Simulation summary

In the lab, PdSi (Pnma) shows a = 5.65, b = 3.4, c = 6.15 Å (powder, X-ray diffraction, on the paper's own axes) and a density of 7.62 g/cm³ (MnP type, X-ray density).
Task: estimate the r2SCAN meta-GGA result for MnP-type PdSi.
Answer: lattice parameter a 5.570 Å, lattice constant b 3.462 Å, c-axis length 6.125 Å, D_calc 7.565 g/cm^3, mean NN distance 2.435 Å and min. NN distance for Pd 2.435 Å

Q: What does r2SCAN meta-GGA give for monoclinic AlAs2Ga4N3 (Cm, No. 8) (same cell size and shape as In4AlN3As2) (remark: doubtful: a control may not isolate what it is meant to, or may not be quite as described)?
A: The average DOS within approximately ±0.2 eV of the Fermi level is 0.078 states/eV per atom.

Task: estimate the HSE06 hybrid DFT result for Hf2Ni12Si7 (P-3).
Answer: average DOS within approximately ±0.4 eV of the Fermi level 0.346 states/eV per atom

Q: What does TASK give for monoclinic OsRu3Se4Te4 (C2/m, No. 12) (remark: doubtful: the gap is so narrow that the bands may be crossed or inverted)?
A: The calculated band gap is 0.06 eV.

Task: estimate the rSCAN result for C12H6N2O2S2 (P21/c) (at 2 GPa) (remark: doubtful).
Answer: hole effective mass mh* harmonically averaged over directions 5.323 m_0

Task: estimate the HSE06+D3 result for orthorhombic Br5FTi2 (Amm2, No. 38).
Answer: mean atomic volume 28.7 Å3/atom

Task: estimate the mBEEF result for Cd8SeS3Te4 (Pm) (at 4 GPa).
Answer: calculated band gap 0.65 eV

Q: What does r2SCAN meta-GGA give for MoMnNi6 (P-6m2)?
A: The mean atomic volume is 11.4 Å3/atom.